With MACE-MPA-0+D3(BJ) (machine-learned potential), we obtain for InB3N3P (space group No. 25) a volume of 12.5 A^3/atom.

Experimentally, FeCl3 (R-3) has an ordered moment of 4.3 μB (for Fe, 4.2 K). With r2SCAN+rVV10, we obtain for molysite (FeCl3) (space group R-3) a maximum local spin moment of 3.947 Bohr magnetons.

With PBEsol, we obtain for Mo2N (space group No. 162) a D(E) averaged from about 0.2 eV below to about 0.2 eV above EF of 0.629 states/eV per atom.

With PBE, we obtain for TaNbC2 (space group P-6m2) a D(E) averaged from about 0.2 eV below to about 0.2 eV above EF of 0.830 states/eV per atom and an average Fermi velocity of 3.296 10⁵ m/s.

Calculations on SnZnO2 (space group No. 99) with LDA (VWN) (remark: doubtful) yield an average electron effective mass of 0.33 m_0.

Calculations on LaY2LuO6 (space group No. 156) with PBE yield an average electron effective mass of 1.67 m_0.

With PBEsol, we obtain for W3GaN (space group No. 221) (constrained to the Cr3GaN lattice) a D(E) averaged from about 0.2 eV below to about 0.2 eV above EF of 0.359 states/eV per atom.

Calculations on ScInN2 (space group No. 166) with MACE-MPA-0 (machine-learned potential) yield a volume of 12.2 A^3/atom.

With PBEsol, we obtain for PbNb2O6 (space group R3) (+1.5% biaxial strain in the (0001) plane) a calculated Eg of 2.62 eV.

Calculations on SrBaRu2O6 (space group No. 225) ((001) in-plane biaxial strain of -3%) with PBE yield a density of 6.967 g/cm^3, a ⟨dNN⟩ of 2.128 angstrom, a shortest Ru–neighbor distance in the first coordination shell of 1.943 angstrom, a largest Ru–ligand distance in the first coordination shell of 2.064 angstrom and a lattice strain perpendicular to the (001) planes of 3.053 %.

Measurements on SrTiO3 (perovskite) find a band gap of 3.2 eV (n-type anode, band-gap light photon energy). With GW (G₀W₀@PBE), we obtain for SrTiO3 (space group No. 99) a calculated Eg of 3.39 eV.

With PBEsol, we obtain for IrCu (space group No. 123) a D(E) averaged from about 0.2 eV below to about 0.2 eV above EF of 1.486 states/eV per atom, an average Fermi velocity of 3.513 10⁵ m/s, a GH of 82.15 GPa, a VRH Young's modulus of 223.0 GPa, a second-order elastic constant C11 of 406.0 GPa and a second-order elastic constant C12 of 207.3 GPa.

With PBE, we obtain for YScInN3 (space group P3m1) a unit cell dimension a of 3.355 angstrom, a cell length c of 8.042 angstrom, a density of 6.156 g/cm^3, a ⟨dNN⟩ of 2.330 angstrom, a shortest In–neighbor distance in the first coordination shell of 2.353 angstrom and a largest In–ligand distance in the first coordination shell of 2.387 angstrom.

Experiment gives unstrained LaBi (NaCl type, Fm-3m) a Debye temperature of 179 K (calorimetric, extrapolated to 0 K). Calculations on LaBi (space group Fm-3m) (on the lattice of LaSb) with PBEsol yield a second-order elastic constant C44 of 15.30 GPa, a Poisson's ratio (Hill) of 0.294, a polycrystalline longitudinal elastic wave velocity vl of 3.536 km s⁻¹, a S-wave velocity of the polycrystalline material of 1.911 km s⁻¹ and an elastic-constant Debye temperature TD of 195.5 K.

Calculations on Mn3GeC (space group Pm-3m) with LDA (remark: doubtful: it includes the strain energy of another functional's geometry) yield a heat of formation of -0.08 eV per atom.

With GFN1-xTB (tight binding), we obtain for Ti2C (space group No. 227) a volume of 12.7 A^3/atom.

When SnSe2 (P-3m1) is measured, the volume is 25.64 Å³/atom (diffraction). Calculations on CdI2-type SnSe2 with LDA yield a volume of 24.4 A^3/atom.

In experiments on unstrained Si3N4 (P63/m), the volume is 10.42 Å³/atom (diffraction). With MACE-MPA-0 (machine-learned potential), we obtain for β-Si3N4 ((0001) in-plane biaxial strain of -2.4%) a volume of 10.2 A^3/atom.

With PBEsol, we obtain for CrNbO4 (space group No. 119) ((110) in-plane biaxial strain of +0.5%) a volume of 11.9 A^3/atom.

In experiments on ZnSe (F-43m), the volume is 22.55 Å³/atom (diffraction). With PBEsol, we obtain for ZnSe (space group No. 160) a volume of 22.4 A^3/atom.

With AM05, we obtain for In3Ga2AlP6 (space group No. 5) (remark: doubtful: it includes the strain energy of another functional's geometry) a heat of formation of -0.31 eV per atom.

In experiments on ZrS2 (P-3m1), the formation enthalpy is -135.3 kcal/mol (298 K). With PBE+D2, we obtain for ZrS2 (space group No. 141) (remark: doubtful: it includes the strain energy of another functional's geometry) a heat of formation of -1.43 eV per atom.

Calculations on PtNiSn2 (space group No. 164) with PET-OMat-S (machine-learned potential) (remark: without LO-TO splitting) yield a highest-frequency Γ mode without LO–TO splitting of 226 1/cm.

With r2SCAN+D3(BJ)-ATM, we obtain for spinel Y2CdS4 (at p = 1.5 GPa) a calculated Eg of 1.55 eV.

With PET-OMAD-S (machine-learned potential), we obtain for Hg3Sn (space group No. 12) a volume of 24.7 A^3/atom.

With ADP (force field), we obtain for TaCu (space group C2/m) (remark: doubtful: it relaxed to a cell whose proportions differ from the given one's by over 8%) a lowest Γ-point phonon frequency excluding acoustic modes (imaginary reported as negative) of -37.13 1/cm.

Measurements on AgSbS2 (phase not stated) find a formation enthalpy of -103 kJ/mol (298 K, EMF). Calculations on AgSbS2 (space group R-3m) with PET-MAD-S 1.6 (machine-learned potential) yield a heat of formation of -0.22 eV per atom.

Calculations on TiCoCuAl (space group No. 25) with LDA yield a volume of 12.4 A^3/atom.

With PBEsol, we obtain for PtCo3SnS2 (space group R-3m) (-0.8% uniaxial strain along [0001]) a maximum local spin moment of 0.778 Bohr magnetons, an energy relative to the unstrained structure of 0.574 meV atom⁻¹ and a uniaxial stress (tension positive) of -1.288 GPa.

With PBE, we obtain for Ga3NO3 (space group No. 166) a calculated Eg (direct) of 1.669 eV.

As measured, NaTaO3 (orthorhombic, Pnma) has a band gap of 4.1 eV (direct). With PBEsol, we obtain for NaTaO3 (space group No. 161) a calculated Eg of 2.68 eV.

With PBE, we obtain for Sn5Sb (space group Cm) a shortest Sn–neighbor distance in the first coordination shell of 3.062 angstrom and a largest Sn–ligand distance in the first coordination shell of 3.248 angstrom.